{"formula": "tetragonal InH2F", "sg": "P4/mmm, tetragonal", "xc": "PW91", "formation energy from the elements [eV per atom]": -0.68}
{"formula": "tetragonal AlAg2Zn2As", "sg": "P4mm, tetragonal", "xc": "PET-OMAD-S (machine-learned potential)", "elastic stiffness constant C11 [GPa]": 102.8, "elastic stiffness constant C12 [GPa]": 70.87, "elastic stiffness constant C13 [GPa]": 68.97, "elastic stiffness constant C33 [GPa]": 150.3, "elastic stiffness constant C44 [GPa]": -53.96}
{"formula": "MnP-type NiSi", "sg": "Pnma", "case": "-0.5% biaxial strain in the (100) plane", "xc": "PET-OMAD-S (machine-learned potential)", "atomic volume [A^3/atom]": 11.8, "experiment": "unstrained NiSi (Pnma): volume 12.09 Å³/atom (diffraction)"}
{"formula": "orthorhombic Sn2ScKO6", "sg": "Amm2, orthorhombic", "xc": "PBE0", "theoretical Eg^dir [eV]": 4.616}